Simulation summary

r2SCAN run on Fe₅CuAl₆ [Cmmm] finished: magnetic moment = 0.26 μB/atom
r2SCAN+U run on Cs₃WF₇ [P4/mbm] finished: magnetic moment = 0.18 μB/atom
r2SCAN+rVV10 run on Ba₅Bi₂P [C2/c] finished: magnetic moment = 0.12 μB/atom
r2SCAN+rVV10 run on CuRhBr₆ [C2/m] finished: magnetic moment = 0.00 μB/atom
r2SCAN run on CrRh₂Au [P4/mmm] finished: magnetic moment = 0.00 μB/atom
r2SCAN run on Na2CuMgF6 [P21/c] finished: magnetic moment = 0.10 μB/atom
r2SCAN run on MnScN2 [C2/m] finished: magnetic moment = 0.00 μB/atom
r2SCAN run on Mg₂ZrSn [P4/mmm] finished: magnetic moment = 0.00 μB/atom
r2SCAN+U run on rubidium vanadyl phosphate (RbVO(PO₄)) [P2₁2₁2₁] finished: magnetic moment = 0.12 μB/atom
r2SCAN+rVV10 run on Cs₃PaNp₂S₆ [C2/m] finished: magnetic moment = 0.00 μB/atom
r2SCAN run on Zr₂TiIn [C2/m] finished: magnetic moment = 0.00 μB/atom
r2SCAN+rVV10 run on VP₅O₁₅ [Pc] finished: magnetic moment = 0.10 μB/atom
r2SCAN run on FeCo₃ [Pmma] finished: magnetic moment = 2.15 μB/atom
r2SCAN+rVV10 run on K₄EuP₂S₈ [Ibam] finished: magnetic moment = 0.47 μB/atom
r2SCAN run on V3CoNi2 [P4/mmm] finished: magnetic moment = 0.00 μB/atom
r2SCAN+U run on LaMnFeO₅ [Pbam] finished: magnetic moment = 0.25 μB/atom
r2SCAN+rVV10 run on Ag3NpBr6Cl2 [C2/m] finished: magnetic moment = 0.22 μB/atom
r2SCAN run on Eu2Co12P7 [P-6] finished: magnetic moment = 1.03 μB/atom
r2SCAN run on Ba₄ScIr₃O₁₂ [R3̄m] finished: magnetic moment = 0.00 μB/atom
r2SCAN+rVV10 run on RbEu₂Br₅ [I4/mcm] finished: magnetic moment = 1.75 μB/atom
r2SCAN run on TlCoUS₃ [Cmcm] finished: magnetic moment = 0.00 μB/atom
r2SCAN+rVV10 run on C₁₆H₁₂CoN₈ [P1̄] finished: magnetic moment = 0.00 μB/atom
r2SCAN+rVV10 run on C₁₂H₂₀CuN₁₀O₆ [P1̄] finished: magnetic moment = 0.02 μB/atom
r2SCAN run on CaFePdAs₂ [I4̄m2] finished: magnetic moment = 0.00 μB/atom
r2SCAN run on Y₂ScZr [Amm2] finished: magnetic moment = 0.00 μB/atom
r2SCAN run on FeB [I41/amd] finished: magnetic moment = 1.06 μB/atom [lab value: FeB (FeB type, Pnma): saturation moment per atom = 0.56 μB (bulk magnetic measurements)]
r2SCAN+U run on manganese antimonate (MnSb₂O₆) [P321] finished: magnetic moment = 0.19 μB/atom [lab value: saturation moment per atom = 0.5444 μB (trigonal chiral layered, powder, in a saturating field, 2.4 K, pulsed-field magnetisation)]
r2SCAN run on CaNF [C2/m] finished: magnetic moment = 0.00 μB/atom
r2SCAN run on NbNiAl [Amm2] finished: magnetic moment = 0.22 μB/atom
r2SCAN+rVV10 run on C₁₀H₈Cl₄CuN₂ [P1̄] finished: magnetic moment = 0.00 μB/atom
r2SCAN run on Ag₃MnS₄ [I4̄2m] finished: magnetic moment = 0.25 μB/atom
r2SCAN run on Nb₆MnGa₂ [P6̄2m] finished: magnetic moment = 0.07 μB/atom